Relaxed structures from a DFT study of interstitial Mn in AlAs (F-43m)

They can include metastable forms and reference structures, such as a clean host or a free molecule. Learned potentials proposed many of the starting structures, and made any amorphous part.

A periodic cell (Al27As27Mn, charge +1, atomic moments summing to 3.7 μB), relaxed in r2SCAN:
55
Lattice="-8.5181 0 8.5181 0 8.5181 8.5181 -8.5181 8.5181 0" pbc="T T T"
Al -2.827 0.056 2.844
Al -5.644 2.872 2.84
Al -5.689 8.524 2.844
Al -8.502 5.715 2.853
As -4.239 4.283 4.285
As -7.093 7.125 4.284
As -9.924 9.973 4.281
Al -5.666 5.702 5.685
Al -8.513 8.548 5.69
Al -11.302 11.407 5.687
As -7.118 4.284 7.07
As -9.948 7.112 7.074
As -4.251 7.146 7.082
As -12.912 9.862 7.096
As -7.086 9.983 7.085
As -9.825 12.945 7.079
Mn -11.371 11.339 8.269
Al -5.801 2.815 8.511
Al -11.349 2.859 8.5
Al -8.539 5.687 8.496
Al -2.786 5.803 8.507
Al -11.41 8.442 8.505
Al -5.659 8.569 8.502
Al -8.442 11.434 8.509
As -9.94 4.277 9.926
As -7.096 7.124 9.877
As -9.943 9.954 9.896
As -4.245 9.975 9.932
As -12.781 12.801 9.872
As -12.802 7.087 9.956
As -15.652 9.927 9.961
As -7.069 12.826 9.964
As -9.91 15.674 9.97
Al -11.357 5.678 11.35
Al -5.694 5.727 11.319
Al -8.484 8.515 11.33
Al -8.536 2.857 11.351
Al -11.366 11.383 11.37
As -9.945 7.144 12.726
As -7.11 9.976 12.73
As -15.59 12.792 12.724
As -12.76 15.624 12.73
As -12.78 9.954 12.757
As -9.935 12.802 12.757
Al -8.453 5.76 14.083
Al -5.73 8.484 14.09
Al -11.345 8.551 14.176
Al -14.183 11.388 14.175
Al -8.529 11.37 14.175
Al -11.364 14.204 14.177
As -9.933 9.958 15.599
As -12.773 12.796 15.6
As -15.607 15.64 15.588
Al -8.518 8.532 17.008
Al -14.196 14.211 17.009

A periodic cell (Al27As27Mn, atomic moments summing to 3.3 μB), relaxed in r2SCAN with forces of up to 0.21 eV/Å left:
55
Lattice="-8.5181 0 8.5181 0 8.5181 8.5181 -8.5181 8.5181 0" pbc="T T T"
Al -8.559 5.745 2.837
Al -2.875 0.062 2.868
Al -5.718 2.889 2.853
As -4.282 4.303 4.26
As -7.121 7.155 4.285
As -9.972 10.005 4.277
Al -5.711 0.049 5.691
Al -8.545 2.888 5.683
Al -2.879 2.889 5.698
Al -11.4 5.724 5.701
Al -5.714 5.659 5.692
Al -8.588 8.605 5.734
Mn -5.714 8.641 5.689
Al -5.698 11.308 5.692
As -7.143 4.301 7.126
As -9.974 7.139 7.123
As -4.308 7.165 7.098
As -12.81 9.988 7.114
As -9.987 12.859 7.099
As -7.218 10.032 7.212
Al -8.537 0.063 8.522
Al -11.396 2.891 8.525
Al -5.705 2.888 8.531
Al -14.216 5.721 8.511
Al -8.556 5.724 8.545
Al -2.859 5.748 8.541
Al -11.389 8.566 8.535
Al -5.75 8.602 8.585
Al -8.596 11.476 8.572
As -12.804 7.139 9.943
As -15.647 10.001 9.95
As -9.967 9.997 9.944
As -12.817 12.861 9.932
As -9.966 4.297 9.957
As -7.136 7.137 9.966
As -4.287 10 9.961
As -7.12 12.859 9.964
As -9.969 15.7 9.95
Al -14.183 8.608 11.337
Al -11.335 11.48 11.313
Al -8.534 2.893 11.387
Al -11.383 5.726 11.363
Al -5.718 5.72 11.393
Al -8.556 8.568 11.367
As -12.707 10.048 12.685
As -9.967 7.142 12.784
As -7.131 9.987 12.785
As -15.622 12.8 12.82
As -9.949 12.859 12.795
As -12.807 15.668 12.793
Al -8.533 5.726 14.198
Al -11.353 8.614 14.167
As -9.964 10.003 15.63
As -12.822 12.8 15.607
As -15.646 15.668 15.628

A periodic cell (Al27As27Mn, charge -1, atomic moments summing to 3 μB), relaxed in r2SCAN with forces of up to 0.13 eV/Å left:
55
Lattice="-8.5181 0 8.5181 0 8.5181 8.5181 -8.5181 8.5181 0" pbc="T T T"
Al -5.676 5.685 0.01
Al -11.342 8.523 2.844
Al -8.519 11.352 2.84
Al -5.677 2.847 2.85
Al -8.519 5.7 2.857
Al -2.83 5.686 2.855
Al -5.682 8.531 2.857
As -9.927 9.948 4.246
As -4.264 4.281 4.269
As -7.106 7.13 4.278
Al -2.828 2.843 5.637
Al -8.505 2.829 5.679
Al -11.339 5.669 5.693
Al -5.685 5.701 5.692
Al -8.541 8.545 5.715
Al -5.663 11.354 5.691
As -7.106 4.278 7.095
As -9.935 7.081 7.106
As -4.259 7.118 7.108
As -12.91 9.937 7.089
As -7.071 9.952 7.095
As -9.916 12.918 7.082
Mn -10.819 10.82 7.994
Al -11.348 2.847 8.526
Al -5.729 2.833 8.516
Al -8.52 5.673 8.515
Al -2.825 5.708 8.514
Al -11.344 8.468 8.518
Al -5.674 8.526 8.515
Al -8.461 11.367 8.514
As -7.073 7.083 9.927
As -15.631 9.937 9.947
As -4.256 9.948 9.947
As -12.743 12.742 9.912
As -9.935 15.633 9.947
As -9.934 4.272 9.951
As -12.781 7.107 9.959
As -7.095 12.799 9.955
As -9.915 9.943 10.082
Al -14.17 14.164 11.342
Al -8.475 8.479 11.368
Al -11.344 11.353 11.416
As -9.913 7.097 12.783
As -12.771 9.937 12.804
As -7.083 9.929 12.774
As -15.586 12.765 12.76
As -9.921 12.794 12.794
As -12.755 15.599 12.766
Al -11.333 8.508 14.205
Al -16.987 14.188 14.164
Al -14.197 16.996 14.166
As -9.93 9.947 15.624
As -12.775 12.789 15.628
As -15.606 15.614 15.61
Al -17.03 17.026 17.028

A periodic cell (Al27As27Mn, charge -1, atomic moments summing to 3.3 μB), relaxed in r2SCAN with forces of up to 0.25 eV/Å left:
55
Lattice="-8.5181 0 8.5181 0 8.5181 8.5181 -8.5181 8.5181 0" pbc="T T T"
Al -5.656 2.843 2.823
Al -8.475 5.701 2.818
As -4.237 4.269 4.237
As -7.062 7.121 4.238
As -9.918 9.934 4.237
Al -2.817 2.837 5.644
Al -5.638 5.696 5.648
Al -8.485 2.818 5.669
Al -11.344 5.696 5.672
Al -8.481 8.53 5.652
As -12.76 9.959 7.016
As -7.095 4.301 7.056
As -9.891 7.107 7.062
As -4.227 7.084 7.097
As -7.074 9.936 7.101
As -9.918 12.766 7.08
Al -5.738 2.85 8.424
Al -11.339 8.479 8.447
Al -11.329 2.844 8.501
Al -14.17 5.668 8.508
Al -8.501 5.692 8.512
Al -17.015 8.51 8.509
Al -5.651 8.503 8.512
Al -8.499 11.353 8.517
Al -11.338 14.164 8.524
Mn -12.738 10.052 9.797
As -9.911 4.271 9.917
As -12.759 7.081 9.91
As -7.074 7.088 9.934
As -4.232 9.942 9.922
As -15.644 9.961 9.922
As -9.933 9.951 9.921
As -12.745 12.732 9.932
As -7.08 12.783 9.926
As -9.916 15.608 9.918
Al -8.512 2.835 11.341
Al -11.348 5.673 11.324
Al -14.171 8.529 11.319
Al -8.513 8.513 11.33
Al -14.169 14.159 11.337
Al -11.336 17.022 11.339
Al -11.26 11.385 11.446
As -9.925 7.089 12.759
As -7.085 9.932 12.752
As -12.748 9.951 12.79
As -15.601 12.764 12.771
As -9.872 12.822 12.798
As -12.764 15.604 12.751
Al -11.339 8.505 14.192
Al -14.172 11.352 14.203
Al -17.018 14.184 14.184
Al -14.176 17.024 14.171
As -9.91 9.933 15.597
As -12.747 12.787 15.599
As -15.596 15.61 15.6

A periodic cell (Al27As27Mn, charge +3, atomic moments summing to 2.2 μB), relaxed in r2SCAN:
55
Lattice="-8.5181 0 8.5181 0 8.5181 8.5181 -8.5181 8.5181 0" pbc="T T T"
Al -5.699 8.501 2.808
Al -8.521 11.329 2.818
As -7.127 7.086 4.215
As -9.931 9.896 4.225
As -4.248 4.235 4.261
Al -5.817 5.661 5.664
Mn -2.851 5.712 5.653
Al -8.545 8.476 5.662
Al -11.359 11.228 5.663
As -7.125 4.209 7.096
As -9.952 7.061 7.072
As -4.297 7.06 7.097
As -12.797 9.897 7.094
As -7.115 9.909 7.051
As -9.944 12.725 7.08
Al -8.543 5.659 8.482
Al -11.363 8.474 8.48
Al -14.207 11.327 8.504
Al -8.477 11.29 8.549
Al -8.514 17.015 8.509
Al -5.756 8.575 8.564
Al -11.363 14.178 8.597
As -9.93 4.208 9.899
As -7.104 7.039 9.92
As -12.81 7.087 9.898
As -15.627 9.917 9.917
As -9.974 9.909 9.909
As -4.238 9.909 9.93
As -12.795 12.732 9.928
As -7.106 12.771 9.918
As -9.928 15.602 9.931
Al -11.361 5.662 11.207
Al -8.46 8.577 11.266
Al -11.363 11.342 11.35
Al -5.735 11.298 11.287
Al -8.543 14.161 11.35
Al -14.186 14.172 11.355
Al -11.366 16.99 11.358
As -9.927 7.063 12.726
As -12.8 9.912 12.741
As -15.613 12.734 12.746
As -7.094 9.909 12.788
As -9.948 12.743 12.761
As -12.778 15.577 12.765
Al -11.362 8.596 14.18
Al -14.194 11.342 14.179
Al -8.54 11.34 14.172
Al -16.949 14.177 14.179
Al -11.364 14.161 14.177
Al -14.184 16.991 14.178
As -9.928 9.912 15.614
As -12.782 12.744 15.592
As -15.613 15.6 15.612
Al -11.371 11.34 17
Al -14.193 14.161 16.998

A periodic cell (Al27As27Mn, charge +3, atomic moments summing to 3.8 μB), relaxed in r2SCAN:
55
Lattice="-8.5181 0 8.5181 0 8.5181 8.5181 -8.5181 8.5181 0" pbc="T T T"
Al -0.006 2.811 2.815
Al -5.7 8.501 2.807
As -4.283 4.202 4.223
As -7.123 7.084 4.22
As -9.933 9.894 4.225
Al -5.796 5.661 5.663
Mn -2.853 5.686 5.656
Al -8.543 8.479 5.662
Al -11.363 11.233 5.661
Al -5.68 11.344 5.663
As -7.12 4.212 7.093
As -9.949 7.057 7.073
As -4.294 7.091 7.107
As -12.797 9.894 7.091
As -7.114 9.905 7.054
As -9.928 12.723 7.097
Al -5.69 2.81 8.5
Al -8.537 5.659 8.487
Al -11.361 8.478 8.48
Al -2.852 11.343 8.49
Al -8.515 17.019 8.507
Al -5.75 8.565 8.561
Al -8.474 11.283 8.552
Al -11.37 14.175 8.608
As -9.933 4.213 9.903
As -7.107 7.046 9.918
As -12.805 7.084 9.9
As -15.626 9.917 9.917
As -9.97 9.904 9.911
As -4.244 9.905 9.925
As -12.802 12.729 9.932
As -7.107 12.767 9.917
As -9.927 15.601 9.931
Al -11.362 5.662 11.228
Al -8.465 8.564 11.276
Al -11.36 11.344 11.346
Al -5.739 11.285 11.285
Al -14.192 14.178 11.349
Al -8.54 14.164 11.35
Al -11.369 16.995 11.353
As -9.92 7.091 12.732
As -12.809 9.923 12.733
As -15.611 12.73 12.74
As -7.099 9.904 12.781
As -9.947 12.742 12.761
As -12.78 15.577 12.763
Al -11.369 8.617 14.175
Al -8.533 11.342 14.173
Al -16.938 14.175 14.172
Al -11.364 14.164 14.176
Al -14.188 16.996 14.174
As -9.927 9.919 15.615
As -12.782 12.743 15.593
As -15.611 15.599 15.613
Al -14.193 14.164 17.002

A periodic cell (Al27As27Mn, charge +1, atomic moments summing to 3.8 μB), relaxed in r2SCAN:
55
Lattice="-8.5181 0 8.5181 0 8.5181 8.5181 -8.5181 8.5181 0" pbc="T T T"
Al -2.873 0.058 2.867
Al -5.71 2.882 2.863
As -4.275 4.304 4.258
As -7.134 7.125 4.264
As -9.975 10.012 4.269
Al -5.71 0.053 5.692
Al -8.539 2.884 5.691
Al -2.876 2.89 5.701
Al -5.706 5.648 5.694
Al -11.403 5.737 5.696
Al -8.586 8.603 5.695
Mn -5.696 8.62 5.705
As -7.142 4.307 7.125
As -4.279 7.149 7.118
As -9.975 7.156 7.108
As -12.809 9.992 7.11
As -9.974 12.843 7.106
As -7.166 10.03 7.198
Al -8.535 0.058 8.527
Al -11.401 2.901 8.518
Al -5.703 2.89 8.524
Al -14.223 5.736 8.514
Al -8.562 5.735 8.528
Al -11.393 8.574 8.525
Al -5.737 8.583 8.625
Al -8.594 11.472 8.593
Al -11.357 14.235 8.569
As -9.983 4.318 9.937
As -12.809 7.154 9.941
As -15.654 10.014 9.944
As -12.818 12.84 9.949
As -7.144 7.13 9.965
As -9.969 9.985 9.955
As -4.275 10.004 9.962
As -7.105 12.845 9.962
As -9.962 15.695 9.957
Al -14.227 8.599 11.323
Al -11.334 11.469 11.33
Al -8.581 14.221 11.337
Al -8.565 2.902 11.357
Al -11.391 5.734 11.358
Al -5.707 5.735 11.383
Al -8.542 8.572 11.375
As -9.951 7.129 12.773
As -12.729 10.021 12.757
As -7.129 9.989 12.792
As -15.669 12.838 12.769
As -9.958 12.844 12.812
As -12.809 15.676 12.791
Al -8.538 5.733 14.214
Al -11.289 8.579 14.184
Al -14.276 11.419 14.17
As -9.957 10.005 15.642
As -12.83 12.817 15.605
As -15.647 15.675 15.628

A periodic cell (Al27As27Mn, charge -2, atomic moments summing to 2.6 μB), relaxed in r2SCAN:
55
Lattice="-8.5181 0 8.5181 0 8.5181 8.5181 -8.5181 8.5181 0" pbc="T T T"
Al -2.863 0.056 2.866
Al -5.705 2.903 2.856
As -7.174 7.136 4.213
As -4.294 4.34 4.276
As -9.958 9.992 4.283
Al -5.711 0.058 5.695
Al -8.549 2.9 5.701
Al -2.87 2.899 5.681
Al -11.386 5.722 5.712
Al -5.726 5.777 5.686
Al -8.502 8.584 5.696
Mn -5.718 8.661 5.686
Al -5.695 11.267 5.702
As -7.131 4.338 7.108
As -9.96 7.165 7.107
As -4.268 7.151 7.124
As -12.804 10.001 7.112
As -9.977 12.848 7.1
As -7.211 10.039 7.218
Al -8.548 0.058 8.528
Al -11.393 2.898 8.524
Al -5.718 2.901 8.527
Al -14.216 5.714 8.52
Al -8.556 5.74 8.536
Al -2.871 5.727 8.529
Al -11.38 8.569 8.536
Al -5.72 8.601 8.537
Al -8.592 11.438 8.562
As -12.804 7.144 9.945
As -15.649 9.999 9.948
As -12.815 12.841 9.949
As -9.977 15.676 9.944
As -9.962 4.309 9.956
As -7.124 7.146 9.961
As -9.967 9.994 9.953
As -4.28 10 9.964
As -7.132 12.838 9.951
Al -11.351 11.438 11.337
Al -8.535 2.894 11.39
Al -11.374 5.737 11.369
Al -5.721 5.713 11.393
Al -14.219 8.576 11.372
Al -8.552 8.569 11.368
Al -8.567 14.24 11.359
As -12.73 10.037 12.678
As -9.973 7.167 12.799
As -7.131 10.002 12.79
As -15.615 12.792 12.828
As -9.966 12.839 12.797
As -12.805 15.666 12.799
Al -8.542 5.723 14.191
Al -11.415 8.613 14.208
As -9.967 10.001 15.632
As -12.826 12.8 15.605
As -15.648 15.665 15.628

A periodic cell (Al27As27Mn, charge +1, atomic moments summing to 3.8 μB), relaxed in r2SCAN:
55
Lattice="-8.5181 0 8.5181 0 8.5181 8.5181 -8.5181 8.5181 0" pbc="T T T"
Al -5.665 2.863 2.813
Al -8.521 5.715 2.811
As -4.269 4.299 4.233
As -7.105 7.136 4.226
As -9.938 9.964 4.231
Al -2.847 2.885 5.616
Al -5.69 5.715 5.644
Al -8.519 8.545 5.648
Al -8.517 2.862 5.672
Al -11.353 5.688 5.667
As -7.098 4.3 7.067
As -9.917 7.107 7.065
As -4.277 7.13 7.061
As -12.784 9.911 7.064
As -7.08 9.941 7.063
As -9.871 12.826 7.053
Al -8.528 0.029 8.499
Al -11.355 2.86 8.496
Al -5.706 2.892 8.488
Al -14.184 5.689 8.496
Al -8.518 5.691 8.504
Al -2.877 5.723 8.469
Al -11.353 8.447 8.496
Al -5.668 8.541 8.503
Mn -11.352 11.393 8.508
Al -8.42 11.388 8.479
As -9.939 4.281 9.914
As -12.787 7.11 9.93
As -7.102 7.127 9.912
As -15.616 9.968 9.909
As -9.923 9.954 9.924
As -4.257 9.965 9.914
As -7.086 12.815 9.933
As -9.95 15.633 9.9
As -12.805 12.836 9.993
Al -8.522 2.861 11.327
Al -11.352 5.692 11.332
Al -14.203 8.546 11.33
Al -2.834 8.546 11.322
Al -5.722 5.753 11.396
Al -8.486 8.518 11.373
Al -11.374 11.395 11.428
As -9.947 7.124 12.754
As -12.786 9.942 12.768
As -7.092 9.98 12.759
As -15.617 12.786 12.759
As -9.914 12.813 12.767
As -12.752 15.647 12.764
Al -8.467 5.749 14.136
Al -5.715 8.5 14.137
Al -11.353 8.541 14.186
Al -14.186 11.378 14.181
As -9.938 9.964 15.594
As -12.772 12.797 15.596
As -15.609 15.644 15.616

A periodic cell (Al27As27Mn, atomic moments summing to 3.2 μB), relaxed in r2SCAN with forces of up to 0.28 eV/Å left:
55
Lattice="-8.5181 0 8.5181 0 8.5181 8.5181 -8.5181 8.5181 0" pbc="T T T"
Al -2.846 2.881 0.041
Al -5.688 5.702 0.039
Al -5.668 2.859 2.826
Al -0.01 2.875 2.882
Al -8.535 5.714 2.868
Al -2.874 5.742 2.91
Al -11.351 8.528 2.868
As -4.295 4.298 4.33
As -7.123 7.17 4.256
As -9.93 9.952 4.281
Al -11.342 5.687 5.721
Al -5.741 5.785 5.738
Al -8.529 8.543 5.73
Al -2.866 8.59 5.724
Al -11.304 11.367 5.708
Al -5.696 11.395 5.722
Al -8.529 14.222 5.733
Al -8.505 2.908 5.764
Mn -5.723 2.778 5.891
As -7.258 4.506 7.147
As -4.273 7.158 7.137
As -12.713 9.881 7.091
As -7.113 9.972 7.143
As -9.976 7.152 7.154
As -9.948 12.81 7.151
Al -5.788 2.936 8.434
Al -8.528 0.052 8.543
Al -2.872 5.711 8.548
Al -11.362 8.528 8.608
Al -5.702 8.552 8.565
Al -8.531 11.382 8.564
Al -8.61 5.788 8.665
As -15.651 10.026 9.933
As -12.837 12.806 9.921
As -9.945 15.646 9.949
As -9.992 4.302 10.03
As -12.818 7.137 9.998
As -7.117 7.167 10.026
As -9.961 9.983 9.994
As -4.246 9.955 9.966
As -7.111 12.809 9.975
Al -14.24 8.608 11.365
Al -8.57 8.553 11.419
Al -11.406 11.42 11.372
Al -14.21 14.208 11.385
As -7.066 9.945 12.802
As -12.804 9.994 12.803
As -15.635 12.817 12.823
As -9.938 12.795 12.796
As -12.754 15.599 12.786
As -9.964 7.139 12.854
Al -14.172 16.959 14.221
As -9.944 9.997 15.654
As -12.785 12.811 15.657
As -15.629 15.64 15.666

A periodic cell (Al27As27Mn, charge -1, atomic moments summing to 3.3 μB), relaxed in r2SCAN with forces of up to 0.24 eV/Å left:
55
Lattice="-8.5181 0 8.5181 0 8.5181 8.5181 -8.5181 8.5181 0" pbc="T T T"
Al -5.632 2.773 2.857
As -4.223 4.239 4.227
As -7.076 7.076 4.228
As -9.904 9.946 4.207
Al -5.649 5.651 5.646
Al -8.479 8.519 5.625
Al -14.116 8.453 5.693
Al -11.326 11.344 5.654
As -9.868 7.105 7.033
As -7.071 4.242 7.07
As -4.232 7.08 7.069
As -7.067 9.938 7.061
As -12.73 9.971 7.083
As -9.903 12.75 7.074
Mn -12.711 6.994 7.184
Al -8.484 5.678 8.465
Al -11.292 8.527 8.501
Al -5.645 8.514 8.48
Al -14.158 11.348 8.479
Al -8.513 11.305 8.486
Al -11.33 14.166 8.487
Al -5.785 14.098 8.608
As -9.91 4.264 9.887
As -12.79 7.073 9.914
As -7.065 7.088 9.899
As -15.594 9.932 9.896
As -9.899 9.899 9.942
As -4.228 9.944 9.894
As -12.749 12.755 9.911
As -9.912 15.592 9.909
As -7.129 12.666 9.988
Al -8.483 2.84 11.311
Al -11.343 5.664 11.316
Al -14.192 8.495 11.32
Al -2.801 8.514 11.301
Al -11.349 11.319 11.324
Al -14.148 14.192 11.313
Al -8.503 14.169 11.34
Al -8.47 8.471 11.355
As -12.763 9.919 12.747
As -9.873 12.701 12.73
As -15.579 12.783 12.739
As -12.715 15.61 12.689
As -9.914 7.07 12.753
As -7.041 9.866 12.799
Al -11.247 14.182 14.076
Al -11.335 8.502 14.167
Al -8.464 11.304 14.191
Al -14.156 11.367 14.177
Al -17.007 14.174 14.185
As -9.917 9.921 15.591
As -12.768 12.847 15.595
As -15.615 15.578 15.632
Al -11.348 11.368 16.978
Al -17.02 17.008 17.016

A periodic cell (Al27As27Mn, charge -1, atomic moments summing to 3 μB), relaxed in r2SCAN with forces of up to 0.12 eV/Å left:
55
Lattice="-8.5181 0 8.5181 0 8.5181 8.5181 -8.5181 8.5181 0" pbc="T T T"
Al -0.06 2.809 2.869
Al -2.85 5.614 2.86
Al -5.711 8.494 2.877
As -4.297 4.216 4.26
As -7.129 7.083 4.264
As -9.98 9.901 4.266
Al -0.054 5.615 5.66
Al -5.711 5.657 5.663
Al -8.534 8.488 5.671
Al -2.853 8.497 5.658
Al -11.393 11.303 5.684
Al -5.696 11.338 5.655
As -7.115 4.247 7.074
As -9.937 7.07 7.079
As -4.278 7.082 7.076
As -12.824 9.882 7.113
As -7.113 9.923 7.072
As -9.976 12.739 7.099
Al -5.71 2.842 8.512
Al -8.537 5.638 8.515
Al -2.861 5.662 8.51
Al -11.317 8.489 8.506
Al -5.702 8.498 8.498
Al -0.066 8.497 8.514
Al -8.527 11.324 8.506
Al -2.849 11.336 8.5
Al -5.705 14.126 8.496
Mn -14.744 7.969 9.035
As -9.96 4.23 9.938
As -12.658 7.076 9.934
As -7.119 7.079 9.918
As -9.941 9.932 9.929
As -4.274 9.921 9.912
As -15.657 10.057 9.943
As -7.116 12.74 9.912
As -12.792 12.768 9.918
As -9.979 15.601 9.93
Al -5.716 5.644 11.34
Al -8.54 8.484 11.346
Al -2.866 8.489 11.335
Al -11.367 11.349 11.334
Al -5.708 11.326 11.328
Al -8.509 14.196 11.312
As -7.124 9.932 12.747
As -9.942 12.775 12.746
As -12.793 15.589 12.74
As -9.962 7.066 12.769
As -12.787 9.928 12.757
As -15.649 12.752 12.765
Al -5.702 8.49 14.129
Al -8.53 11.347 14.171
Al -11.362 14.179 14.167
As -15.648 15.595 15.461
As -9.954 9.927 15.59
As -12.781 12.758 15.586

A periodic cell (Al27As27Mn, charge +1, atomic moments summing to 3.8 μB), relaxed in r2SCAN:
55
Lattice="-8.5181 0 8.5181 0 8.5181 8.5181 -8.5181 8.5181 0" pbc="T T T"
Al -0.012 2.814 2.814
Al -5.696 8.498 2.811
As -4.274 4.192 4.231
As -7.116 7.089 4.23
As -9.935 9.895 4.226
Al -2.887 8.506 5.623
Al -5.728 5.684 5.653
Mn -2.844 5.677 5.662
Al -8.536 8.48 5.665
Al -11.364 11.236 5.662
Al -5.679 11.329 5.665
As -7.106 4.234 7.072
As -9.948 7.064 7.076
As -12.8 9.895 7.089
As -7.115 9.914 7.072
As -9.94 12.74 7.084
As -4.301 7.103 7.152
Al -5.691 2.814 8.495
Al -8.533 5.644 8.489
Al -11.361 8.48 8.488
Al -0.008 8.504 8.498
Al -8.497 11.309 8.531
Al -5.678 14.167 8.488
Al -5.735 8.541 8.557
Al -11.387 14.178 8.587
As -9.95 4.233 9.914
As -12.799 7.088 9.905
As -7.109 7.054 9.919
As -15.628 9.925 9.915
As -9.956 9.913 9.911
As -4.247 9.918 9.924
As -12.798 12.728 9.936
As -7.106 12.77 9.918
As -9.929 15.6 9.923
Al -11.374 5.682 11.289
Al -8.472 8.541 11.292
Al -11.362 11.328 11.348
Al -5.721 11.299 11.299
Al -14.197 14.167 11.345
Al -8.532 14.168 11.349
Al -11.367 16.994 11.342
As -9.878 7.098 12.723
As -12.807 9.922 12.739
As -15.607 12.728 12.744
As -7.099 9.918 12.775
As -9.944 12.748 12.758
As -12.781 15.584 12.758
Al -8.537 11.331 14.182
Al -16.956 14.177 14.157
Al -11.365 14.161 14.176
Al -14.198 16.994 14.172
As -9.96 9.892 15.577
As -12.782 12.748 15.597
As -15.62 15.603 15.611
Al -11.358 11.329 17.002

A periodic cell (Al64As64Mn, charge +1, atomic moments summing to 3.7 μB), relaxed in r2SCAN:
129
Lattice="-11.3574 0 11.3574 0 11.3574 11.3574 -11.3574 11.3574 0" pbc="T T T"
Al -2.837 2.842 0.009
Al -5.68 5.683 0.014
Al -8.519 8.526 0.009
Al -11.357 11.362 0.011
Al -11.354 8.535 2.849
Al -5.675 2.845 2.857
Al -8.519 5.688 2.858
Al -2.84 5.676 2.858
Al -5.686 8.523 2.858
Al -14.183 11.365 2.853
Al -8.529 11.363 2.852
Al -11.358 14.187 2.855
As -4.258 4.261 4.282
As -7.099 7.103 4.283
As -9.933 9.942 4.287
As -12.764 12.77 4.298
Al -5.678 5.681 5.698
Al -8.517 8.523 5.697
Al -11.311 11.373 5.698
Al -14.192 14.197 5.694
As -7.11 4.259 7.102
As -9.947 7.09 7.096
As -4.256 7.113 7.104
As -12.915 9.839 7.114
As -7.09 9.954 7.101
As -15.636 12.782 7.095
As -9.829 12.92 7.088
As -12.776 15.636 7.1
Mn -11.37 11.326 8.29
Al -8.525 0.001 8.526
Al -11.36 2.835 8.525
Al -5.698 2.838 8.521
Al -8.529 5.669 8.522
Al -2.835 5.699 8.523
Al -11.413 8.417 8.526
Al -5.668 8.533 8.523
Al -14.322 11.313 8.536
Al -8.439 11.415 8.521
Al -11.307 14.299 8.524
As -9.943 4.258 9.945
As -7.095 7.098 9.919
As -9.94 9.934 9.919
As -4.254 9.948 9.947
As -18.464 12.78 9.946
As -12.783 12.781 9.908
As -15.625 15.627 9.918
As -12.774 18.468 9.948
As -12.806 7.062 9.982
As -15.665 9.913 9.991
As -7.073 12.806 9.974
As -9.915 15.653 9.982
Al -8.524 2.839 11.364
Al -11.359 5.653 11.38
Al -5.679 5.682 11.357
Al -14.211 8.508 11.385
Al -8.482 8.486 11.37
Al -2.835 8.528 11.364
Al -17.067 11.362 11.384
Al -11.363 11.365 11.398
Al -5.656 11.365 11.376
Al -14.227 14.235 11.359
Al -8.51 14.21 11.385
Al -11.357 17.065 11.38
As -12.781 4.251 12.802
As -15.625 7.097 12.803
As -9.944 7.11 12.766
As -18.47 9.941 12.801
As -12.781 9.938 12.783
As -7.105 9.949 12.768
As -21.297 12.782 12.789
As -15.606 12.78 12.762
As -9.937 12.783 12.786
As -4.249 12.788 12.799
As -18.455 15.621 12.771
As -12.775 15.615 12.766
As -7.095 15.628 12.801
As -15.617 18.461 12.77
As -9.932 18.473 12.797
As -12.775 21.303 12.79
Al -8.511 5.694 14.184
Al -11.353 8.522 14.204
Al -5.689 8.515 14.184
Al -14.196 11.367 14.201
Al -8.522 11.355 14.205
Al -17.02 14.208 14.182
Al -11.366 14.198 14.203
Al -14.205 17.029 14.185
As -12.776 7.109 15.619
As -15.612 9.947 15.617
As -9.939 9.941 15.621
As -18.433 12.778 15.597
As -12.778 12.78 15.621
As -7.106 12.78 15.617
As -21.304 15.645 15.598
As -15.613 15.62 15.614
As -9.943 15.615 15.617
As -12.77 18.445 15.597
As -18.458 18.463 15.613
As -15.637 21.31 15.597
Al -19.802 14.277 16.95
Al -11.351 5.7 17.039
Al -14.193 8.528 17.04
Al -8.519 8.52 17.038
Al -17.02 11.37 17.036
Al -11.358 11.36 17.043
Al -5.698 11.354 17.036
Al -14.197 14.199 17.037
Al -8.526 14.195 17.039
Al -17.032 17.044 17.028
Al -11.368 17.023 17.034
Al -14.265 19.815 16.952
As -12.776 9.944 18.462
As -15.61 12.782 18.463
As -9.94 12.779 18.462
As -18.441 15.636 18.458
As -12.779 15.613 18.461
As -21.295 18.467 18.463
As -15.623 18.453 18.46
As -18.464 21.299 18.462
Al -11.356 8.528 19.885
Al -14.19 11.363 19.884
Al -17.025 14.206 19.874
Al -14.207 17.022 19.875
Al -19.871 17.05 19.876
Al -17.053 19.87 19.876
As -12.777 12.781 21.307
As -15.621 15.62 21.308
As -18.458 18.457 21.307
As -21.297 21.302 21.307
